DFT results

## chalcopyrite cadmium silicon arsenide
HSE06+D3 results
calculated bandgap: 1.69 eV
experimental value: band gap = 1.52 eV

## CaMgS2 in R-3m
evGW0 results
calculated bandgap: 4.87 eV

## sulvanite-type copper tantalum sulfide in P-43m, no. 215
HSE06 results
calculated bandgap: 2.93 eV
experimental value: band gap = 2.83 eV (powder, optical spectroscopy)

## LaGaSb$_2$ in C222$_1$, no. 20
r²SCAN results
calculated bandgap: 0.00 eV